Simulation summary

- MnRh2ZnSb (manganese rhodium zinc antimonide) (#156): DFT-r2SCAN density 8.94 g/cm³, energy above competing phases 39 meV/atom, cohesive energy 4.08 eV/atom, states at Fermi level 0.41 per eV per atom
- intermetallic V2Re (#139): BEEF-vdW formation energy -0.33 eV per atom
- K3Cu3Mo2S7 (potassium copper molybdenum sulfide) (#4): DFT-r2SCAN shear modulus 11 GPa, Young's modulus 28 GPa
- Sr2BiFeSb2O12 (#149): DFT-r2SCAN bulk modulus 100 GPa
- lanthanum stannate (#227), face: (1 1 1): DFT-r2SCAN surface energy of the lowest termination of (111) 1.30 J/m²
- Be4SeS3 (#31): DFT-r2SCAN volume 15.1 Å³ per atom
- Ca2Mg7NiTe9 (calcium magnesium nickel telluride) (#160): r2SCAN+rVV10 formation energy -1.11 eV per atom
- CuAl2PN4 (#121): r2SCAN+rVV10 density 4.28 g/cm³, energy above competing phases -53 meV/atom, cohesive energy 5.35 eV/atom
- Ti2Co2Ga10H (I4mm): DFT-r2SCAN volume 14.1 Å³ per atom
- Heusler Co2TiSn: DFT-r2SCAN largest atomic moment 1.25 μB, magnetisation 0.42 T, size of the spin polarisation at Fermi level 100 %, lead of parallel spins over the best other order 122 meV per magnetic atom; vs measured: ordered moment 1.03 μB (for Co, Moment per Co), saturation moment per atom 0.49 μB (full Heusler)
- Ti16Ge5N12 (#187): DFT-PBEsol density 5.88 g/cm³, energy above competing phases 10 meV/atom, states at Fermi level 0.44 per eV per atom
- Cu2Zn3SiS6 (#5): DFT-HSE06 formation energy -0.77 eV per atom
- PrC12Br2 (#74): r2SCAN+rVV10 volume 14.7 Å³ per atom
- CaTiTeO6 (#149): r2SCAN+rVV10 formation energy -2.50 eV per atom
- Rh2O3 (R-3c): r2SCAN+rVV10 density 8.04 g/cm³, energy above competing phases 15 meV/atom, cohesive energy 4.97 eV/atom; vs measured: density 8.2 g/cm³ (hexagonal, 298 K)
- SrPb5Be24Hf6O42 (#157): DFT-r2SCAN volume 9.4 Å³ per atom
- tantalum(IV) selenide (#40), (100) surface: r2SCAN+rVV10 surface energy 0.16 J/m²
- Mg2TeSe (R3m), (01-15) surface: DFT-r2SCAN (remark: may be polar) surface energy 0.58 J/m²
- CaPbBi2Mn4Al2O16 (Pm): r2SCAN+rVV10 exfoliation energy 41.5 meV/Å², exfoliation energy without the dispersion term 20.3 meV/Å²
- cadmium selenogallate (#146): r2SCAN+rVV10 bulk modulus 36 GPa; vs measured: CdGa2Se4 (I-4): bulk modulus 41.5 GPa (experimental value quoted from Grzechnik et al.)
- Cu2ZnGeSe2S2 (#31), (120) surface: DFT-r2SCAN surface energy 0.28 J/m²
- ScTi8B18 (scandium titanium boride) (#191): DFT-r2SCAN volume 8.7 Å³ per atom
- potassium tetraoxorhenate(VII) (#88): DFT-HSE06 calculated band gap 5.67 eV
- intermetallic YIrZn (#63): DFT-r2SCAN bulk modulus 126 GPa
- LaAcN2 (lanthanum actinium nitride) (#7): DFT-HSE06 calculated least direct gap 1.22 eV, calculated band gap with spin-orbit coupling 1.03 eV
- AgInSn2Se2S4 (#141), (001) surface: DFT-r2SCAN ionization energy 6.04 eV
- intermetallic SrMgPd (#62): DFT-r2SCAN magnetic moment 0.00 μB per atom
- BaB2S (#129): r2SCAN+rVV10 shear modulus 45 GPa, Young's modulus 110 GPa
- K2V(PO4)2 (#147), element: Li: the filling of voids (a learned potential's choice of filling) Li atoms taken up per formula unit 1
- BiRh2Te3 (bismuth rhodium telluride) (#4): DFT-r2SCAN volume 23.3 Å³ per atom
- Ti13Mo6N21 (P-31m): DFT-r2SCAN density 6.26 g/cm³, cohesive energy 6.30 eV/atom, states at Fermi level 0.29 per eV per atom
- intermetallic Lu7NbSn16 (#2): DFT-r2SCAN formation energy -0.43 eV per atom